Simulation summary

Ba₃Sc₂Te₂O₁₂ (P4₂/mcm) by DFT-r2SCAN → average volume per atom 14.1 Å^3/atom
Nb₄AlC₃ MAX phase by DFT-r2SCAN → average volume per atom 13.0 Å^3/atom
KNiCu₅AlAs₂ (R3m) by DFT-r2SCAN → average volume per atom 15.9 Å^3/atom
Ti₂(CN₂)N₂ (Immm) by DFT-r2SCAN → average volume per atom 12.4 Å^3/atom
Sc2Mn3Co (C2/m) by DFT-r2SCAN → average volume per atom 15.5 Å^3/atom
CsSrHf₆N₉ (C2) by DFT-r2SCAN → average volume per atom 15.0 Å^3/atom
Cs₁₁La₁₃N₂Se₁₈S₅ (Pm) by DFT-r2SCAN → average volume per atom 34.3 Å^3/atom
cubic Hf₃N₄ by DFT-HSE06 → average volume per atom 10.7 Å^3/atom; vs experiment: volume 10.75 Å³/atom (diffraction)
NiMnO2 (R-3m) by r2SCAN+U → average volume per atom 10.0 Å^3/atom
In₂Se₃ (I4₁/amd) by r2SCAN+rVV10 → average volume per atom 27.1 Å^3/atom; vs experiment: In2Se3 (R-3m): volume 27.85 Å³/atom (diffraction)
Y3SiC (Cmcm) by DFT-r2SCAN → average volume per atom 22.0 Å^3/atom
Tl8Ge5O14 (R-3c) by DFT-r2SCAN → average volume per atom 19.8 Å^3/atom